Computed values

In the lab, unstrained SiC (3-layer polytype, F-43m) shows a highest zone-centre phonon of 795 cm⁻¹ (Raman). Calculations on 4H-SiC (P6_3mc, no. 186) (+1.5% [0001]/[1-100] shear strain) with PET-OMat-S (machine-learned potential) (remark: without LO-TO splitting) yield a highest phonon wavenumber at q = 0 (without LO–TO splitting) of 903 cm-1.
Calculations on Tl2Cu2STe3 (C2, no. 5) with r2SCAN yield a D(E) averaged from about 0.2 eV below to about 0.2 eV above EF of 0.090 states/eV per atom.